Simulation summary

## ZrNbNO₃ (P2₁), (100) facet, 5.0 Å film
LDA (VWN) results
remark: doubtful: it includes the strain energy of another functional's geometry
surface energy: 1.37 J/m²

## ordered Ga₀.₂Al₀.₈P₀.₈As₀.₂ (Imm2)
DFT (r2SCAN) results
volume: 20.9 Å³ per atom

## wurtzite-stannite Cu₂ZnSiSe₄, nickel-on-copper substitution, 1 in 8
hybrid DFT (HSE06) results
substitution energy: -0.09 eV

## Sc₃GaO (Cmcm)
HSEsol+SOC results
density of states within about 0.4 eV of the Fermi level: 0.489 states/eV per atom

## wurtzite GaP
HSE06@PBE results
calculated band gap: 2.14 eV
experiment: GaP (wurtzite, P63mc): band gap 2.13 eV (nanostructure, 4 K)

## CsVMo2O8, (10-10) film, about 15 Å thick, with W for the outermost Mo
hybrid DFT (HSE06) results
largest spin moment on one atom: 1.519 μB

## Cu3AsS4 (P-43m), Au substituting for As, 1 in 4
vdW-DF-C09 results
remark: doubtful: it includes the strain energy of another functional's geometry
substitution energy: 1.00 eV

## HfS3 (P21/m), Mg substituting for Hf, 25% Mg
HSE06+D3 results
remark: doubtful: the cells may be in different spin or electronic states, so their differences needn't come from the stated change
mean distance from the doped site to its 8 nearest neighbours: 2.855 Å
change in volume per atom: 4.647 %

## K₂TeBr₄I₂ (C2/m)
HISS results
calculated smallest direct gap: 2.954 eV

## CdHg₅STe₅ (Cm), neutral tellurium-on-mercury antisite defect (site 2 of 5), 36-atom cell, from the pure elements
DFT-PBEsol results
defect formation energy: 1.57 eV

## SrAg₆As₂ (P4/mmm)
WC results
density of states within about 0.4 eV of the Fermi level: 0.314 states/eV per atom

## MgPd2Cu (Fm-3m), (110) surface, 4.3 Å film
hybrid DFT (HSE06) results
density of states within about 0.2 eV of the Fermi level: 0.220 states/eV per atom

## Zn2PCl (I-42d)
PBEsol+D3(BJ) results
hole mass (harmonic mean over directions): 0.791 m_e

## ordered In₀.₂Ga₀.₈As₀.₂Sb₀.₈ (Cm), (010) facet, 8.6 Å film
DFT-PBEsol results
calculated band gap: 0.67 eV

## ilmenite CdSnO₃, gadolinium-on-cadmium substitution, 1 in 8
DFT (r2SCAN) results
calculated widest gap near the Fermi level: 1.849 eV
calculated gap between filled and empty levels: 0.000 eV
experiment: undoped CdSnO3 (ilmenite, R-3): band gap 3.07 eV

## CsCl-type PdIn, ruthenium-on-indium substitution, 1 in 16
MVS results
density of states within about 0.4 eV of the Fermi level: 0.413 states/eV per atom